First-principles data

At the r2SCAN level, LaRhGeN in #129 shows an ωp of 3.59 eV, a vF,rms of 5.05 ×10⁵ m/s, a ρ·λ of 19.8 ×10⁻¹⁶ Ω m², a lowest Drude plasma frequency of 3.55 eV, a largest intraband plasma frequency of 3.65 eV and a ρλ along the most favorable axis of 19.7 ×10⁻¹⁶ Ω m².

At the r2SCAN+U level, BaCoTe2O8 in #12 shows a K0 of 39 GPa.

According to r2SCAN, narsarsukite (Na2TiSi4O11) has a C11 of 137 GPa, a C12 of 4.9 GPa, a C13 of 32.1 GPa, a C33 of 188 GPa, a C44 of 52.0 GPa and a C66 of 29.3 GPa.

At the r2SCAN level, KCa2(HPO4)(H2PO4)3·2H2O in P1 shows a b-axis hole effective mass of 24 m₀.

At the r2SCAN level, the lanthanum rhodium arsenide LaRh3As2 in #12 shows a formation energy per atom of -0.96 eV atom⁻¹.

At the r2SCAN level, vacancy-ordered double perovskite rubidium hexabromotellurate(IV) in #225 shows a r²SCAN energy gap without spin-orbit interaction of 2.03 eV. Measurements on it find an optical gap of 2.0 eV (300 K, diffuse reflectance).

At the r2SCAN level, Ti5Fe4Cu intermetallic in #123 shows a free-carrier plasma energy without interband screening of 3.70 eV, a minimum unscreened ħω_p over polarizations of 3.01 eV, a position of the lowest plasmon resonance of 16.12 eV, a total solar absorptance of an opaque surface of 44 %, a visible light transmission (VLT) through a 10 nm film of 20 % and a width of the hyperbolic frequency range of 0.00 eV.

According to r2SCAN, Sr2TbCu2GaO7 in #46 has a me* (DOS) of 2.1 m₀, a Nc at room temperature of 7.6e+19 per cm³, a gap to the next-higher conduction band in the same spin channel of 0.01 eV, a hole effective mass mp* of 0.58 m₀, a mdh* of 2.3 m₀ and an effective density of states for holes at room temperature of 8.6e+19 per cm³.

According to r2SCAN, Pd5Cu5Au2 intermetallic in #12 has an avg. Bader charge (Pd) of -0.16 e, an avg. Bader charge (Cu) of 0.30 e and an avg. Bader charge (Au) of -0.35 e.

According to r2SCAN, the manganese silicide Mn5Si3 in #140 has an orbital-resolved DOS at EF for Mn 3d (eV⁻¹ per Mn atom) of 0.63 and an orbital-resolved DOS at EF for Si 3p (eV⁻¹ per Si atom) of 0.16.

At the r2SCAN level, the cerium manganese hydride CeMnH5 in #63 shows a reflectance at 450 nm of 27 %, a reflectance at 550 nm of 25 %, a reflectance at 633 nm of 21 % and a reflectance at 650 nm of 21 %.

At the r2SCAN level, Sr2LuTaO6 in P21/c shows a nearest-neighbour bond length d(Ta–O) of 1.99 Å, a nearest-neighbour bond length d(Lu–O) of 2.19 Å and a nearest-neighbour bond length d(Sr–O) of 2.52 Å.

According to r2SCAN+rVV10, tristrontium dibismuthide in #167 has an energy above the convex hull of 100 meV per atom, a cohesive energy of the solid of 3.20 eV atom⁻¹, a calculated density of 4.96 g/cm3 and a DFT+SOC formation energy of -1.000 eV atom⁻¹.

At the r2SCAN+rVV10 level, the potassium magnesium ruthenium chloride KMgRuCl6 in #149 shows an avg. Bader charge (K) of 0.88 e, an avg. Bader charge (Mg) of 1.73 e, an avg. Bader charge (Ru) of 1.23 e and an avg. Bader charge (Cl) of -0.64 e.

According to r2SCAN+rVV10, HgS in P63/m has a formation energy per atom of -0.10 eV atom⁻¹. Experimentally, HgS (P3121) has a formation enthalpy of -58.2 kJ/mol (298 K, red form).

According to r2SCAN+rVV10, anti-Ruddlesden-Popper Ca4Sb2O in I4/mmm has an ab-plane hole mass of 0.39 m₀ and a c-axis hole effective mass of 0.66 m₀.

At the r2SCAN level, FeRh2Al8 intermetallic in #71 shows a density of electronic states at εF of 0.17 per eV per atom.

At the r2SCAN level, VMoRu intermetallic in #129 shows an ωp of 4.85 eV, a vF,rms of 4.44 ×10⁵ m/s, a ρ·λ of 10.0 ×10⁻¹⁶ Ω m², a lowest Drude plasma frequency of 4.38 eV, a largest intraband plasma frequency of 5.07 eV and a ρλ along the most favorable axis of 8.95 ×10⁻¹⁶ Ω m².

At the HSE06 level, Eu2TeF2 in #139 shows a computed Eg of 2.21 eV.

According to r2SCAN+rVV10, the gold indium selenide AuInSe2 in #121 has an ab-plane hole mass of 3.4 m₀ and a c-axis hole effective mass of 0.57 m₀.

At the r2SCAN level, ordered Hf0.5Zr0.5Pd in #38 shows a C11 of 229 GPa, a C12 of 141 GPa, a C13 of 132 GPa, a C22 of 175 GPa, a C23 of 106 GPa and a C33 of 241 GPa.

According to r2SCAN+U, the calcium gallium vanadium oxide CaGa2VO6 in #15 has a hole effective mass at 5° from the a axis of 8.3 m₀.

According to r2SCAN+rVV10 shifted to the HSE06 gap, Fr2LaInBr6 in Fm-3m has a long-wavelength refractive index of 1.86, a high-frequency relative permittivity of 3.45, an index of refraction n for 589 nm light of 1.93, a constringence of 16, a direct absorption onset at α = 1 μm⁻¹ of 3.47 eV and a computed onset–gap separation (E_onset − E_gap) of 0.16 eV.

At the r2SCAN level, Ba2Ag7Ga2 intermetallic in #12 shows a density of electronic states at εF of 0.40 per eV per atom.